Computed values

rhombohedral InGa4N4Sb (R3m, No. 160)
functional: MACE-MPA-0 (machine-learned potential)
bulk modulus: 52 GPa

güggenite (MgCu2O3), +1.5% equibiaxial strain in (001)
functional: DFT-PBEsol
cell parameter a: 4.081 Å
b: 9.458 Å
unit-cell edge length c: 3.137 Å
volumetric mass density: 5.468 g/cm3
average distance from each atom to its closest neighbor: 1.927 Å
shortest O–neighbor distance in the first coordination shell: 1.887 Å
experiment: MgCu2O3 (Pmmn): a = 4, b = 9.35, c = 3.19 Å (diffraction, on the paper's own axes)

tetragonal LaBi2O4Cl (P4/mmm, No. 123), applied [110]–[001] shear of +0.75%
functional: DFT-PBEsol
calculated energy band gap: 1.16 eV
experiment: unstrained LaBi2O4Cl (P21/c): band gap 2.79 eV (powder, optical absorption edge)

tetragonal Hf2Nb2CrN5 (I4/mmm, No. 139)
functional: DFT-PBEsol
net magnetization: 0.22 μB per atom

tetragonal KCa2V3O10 (P4/mmm, No. 123)
functional: DFT (r2SCAN)
net magnetization: 0.00 μB per atom

triclinic GeSiS2Se2 (P1, No. 1), ordered P1 structure with 67% unlike-atom pairs
functional: DFT (r2SCAN)
volume per atom: 25.3 Å³/atom

cubic SrCaZr2O6 (Fm-3m, No. 225)
functional: MACE-MPA-0 (machine-learned potential)
remark: without LO-TO splitting
top zone-centre optical mode: 829 cm-1

rhombohedral PbFe2TiO6 (R3, No. 146), (0001) biaxial strain, ε_∥ = +1%, ε_⊥ = 0
functional: PBE+U
maximum spin magnetic moment on a single atom: 4.122 μ_B

orthorhombic Ba3Nb2SnO9 (Cmmm, No. 65), cell parameters taken from Ba3Ti2SnO9
functional: DFT-PBE
average DOS within approximately ±0.4 eV of the Fermi level: 0.210 states/eV per atom

trigonal Ba2SrTi3O9 (P-3m1, No. 164)
functional: rigid-ion Morse (force field)
bulk modulus: 164 GPa

monoclinic FeZn2O3 (C2/c, No. 15)
functional: DFT (r2SCAN)
maximum spin magnetic moment on a single atom: 3.600 μ_B

monoclinic MoV3O8 (Cm, No. 8), external pressure of 6 GPa
functional: DFT-PBE
volume per atom: 11.4 Å³/atom

cadmium germanium diphosphide chalcopyrite, -0.75% [100] uniaxial strain
functional: DFT (r2SCAN)
volume per atom: 22.4 Å³/atom
experiment: unstrained CdGeP2 (I-42d): volume 22.15 Å³/atom (diffraction)

trigonal HfGeSi2O8 (P3m1, No. 156)
functional: hybrid DFT (HSE06)
calculated energy band gap: 5.90 eV

InCuS (Pma2)
functional: r2SCAN+rVV10
remark: doubtful: it relaxed to a cell whose proportions differ from the given one's by over 8%
volume per atom: 22.4 Å³/atom

A7 elemental antimony, +2.4% equibiaxial strain in (0001)
functional: PET-OMat-S (machine-learned potential)
remark: without LO-TO splitting
top zone-centre optical mode: 146 cm-1
experiment: unstrained Sb (A7 (Sb-I), R-3m): highest zone-centre phonon 149.8 cm⁻¹ (300 K, Raman spectroscopy)